Computed values

tetrarooseveltite (bismuth orthoarsenate), -1% biaxial strain parallel to (110) / DFT (r2SCAN) / volume 12.5 Å³/atom; vs expt.: unstrained BiAsO4 (I41/a): volume = 12.58 Å³/atom (diffraction)
Zn4S2SeTe [I-42m] / vdW-DF3-opt2 / hole mass (harmonic mean over directions) 0.250 m_e
CuTi [Pmma] / MACE-MPA-0 (machine-learned potential) / energy of formation -0.07 eV/atom; vs expt.: CuTi (P4/nmm): formation enthalpy = -19.2 kJ/mol (powder, high-temperature calorimetry)
Sn3Au4 [I4/mmm] / DFT (PBEsol) / density of states within about 0.2 eV of the Fermi level 0.358 states/eV per atom
CsPbTlCl6 [P312], +2% biaxial strain in the (11-20) plane, other dimensions held / DFT (r2SCAN) (remark: without LO-TO splitting) / top optical phonon 235 cm-1
Zn4Cs2Rb2AsP3 [Cm] / HLE16 / mean electron mass 0.16 m_e
3R-tungsten(IV) sulfide [R3m] / DD-r²SCANH+SOC / calculated smallest direct gap 2.097 eV; vs expt.: smallest direct gap = 2.06 eV (3R, 77 K, A exciton transition energy, exciton binding not added)
InNa3I2Cl4 [P-1], +3% biaxial strain parallel to (001) / hybrid DFT (HSE06) (remark: without LO-TO splitting) / top optical phonon 216 cm-1
Hg3S2Te [R3m] / HISS / calculated band gap 0.00 eV
Ba2TlRbBr6 [R3] / LAK (remark: doubtful: it includes the strain energy of another functional's geometry) / energy of formation -2.23 eV/atom
ZrCa6Se8 [Fm-3m], -0.75% biaxial strain parallel to (001) / DFT (PBEsol) / calculated smallest direct gap 1.501 eV
Sn3S2Se4 [P-3m1], +4.5% biaxial strain parallel to (0001) / r²SCAN+D3(BJ) (remark: without LO-TO splitting) / top optical phonon 295 cm-1
AuYNa2I5Br [P1] / DFT (PBEsol) / volume 36.2 Å³/atom
Sn6SiO8 [F-43m], under +3.38% shear between [110] and [001] / r²SCAN+D3(BJ)-ATM / calculated band gap 1.91 eV
Hf2Pd3Ag [P4mm], +1% uniaxial strain along [001] / PET-OMat-S (machine-learned potential) / energy relative to the unstrained cell 0.884 meV/atom / uniaxial stress, positive in tension 1.576 GPa
ZnRhHf4 [P4/mmm], +1% biaxial strain parallel to (001) / MACE-MPA-0 (machine-learned potential) / energy relative to the unstrained cell 1.625 meV/atom / mean in-plane stress, positive in tension 1.405 GPa
NiAg2In4 [R-3m] / hybrid DFT (HSE06) / energy of formation 0.00 eV/atom
WCdBa2O6 [I4/m], under 4 GPa pressure / N12-SX / calculated smallest direct gap 5.038 eV
InZnTiNb [P4mm], at the lattice parameters of HfTiZnIn / DFT (PBEsol) / resistivity from phonons at 300 K (in the basal plane) 19.27 μΩ cm / resistivity from phonons at 300 K (along c) 92.06 μΩ cm / electron-phonon coupling constant λ 0.280 / electrons' mean free path at 300 K 6.463 nm
SnGe4S2Te3 [Cm] / r²SCAN-L (remark: doubtful: it relaxed to a cell whose proportions differ from the given one's by over 8%) / volume 27.0 Å³/atom
Na7BiO6 [R3] / DFT (r2SCAN) (remark: without LO-TO splitting) / top optical phonon 542 cm-1
Ti2Rh2BiAs [P-4m2] / HSEsol / elastic constant C13 136.7 GPa / elastic constant C33 240.8 GPa / elastic constant C44 63.54 GPa / Poisson's ratio (Hill average) 0.344 / longitudinal speed of sound in a polycrystal 5.238 km/s / transverse speed of sound in a polycrystal 2.557 km/s
Pt2SrB2N [I4/mmm], under 5 GPa pressure / DFT (PBEsol) / volume 12.6 Å³/atom
KCl3 [R-3m] / r²SCANh / calculated band gap 3.69 eV
Cu3TaS3Te [R3m] / DFT (PBEsol) / elastic constant C13 32.07 GPa / elastic constant C33 77.35 GPa / elastic constant C44 35.41 GPa / Poisson's ratio (Hill average) 0.239 / longitudinal speed of sound in a polycrystal 3.771 km/s / transverse speed of sound in a polycrystal 2.210 km/s
ZrPtSi [Pnma] / DFT (PBEsol) / energy of formation -1.24 eV/atom
La2AsSe [P4/mmm] / DFT-LDA / energy of formation -1.84 eV/atom
Cu2AuBiSe4 [I-42m] / DFT (PBEsol) / volume 24.1 Å³/atom
Na3SbS4 [P-43m] / DFT (PBEsol) / energy of formation -0.71 eV/atom
MgCdHgZnTe4 [Pm] / DFT (PBEsol) (remark: without LO-TO splitting) / top optical phonon 248 cm-1
SnSeTe [P-3m1] / DFT-LDA (remark: without LO-TO splitting) / top optical phonon 182 cm-1
AlGaPAs [R3m], -1% [0001] uniaxial strain / hybrid DFT (HSE06) / calculated smallest direct gap 2.057 eV / energy relative to the unstrained cell 1.093 meV/atom / uniaxial stress, positive in tension -1.532 GPa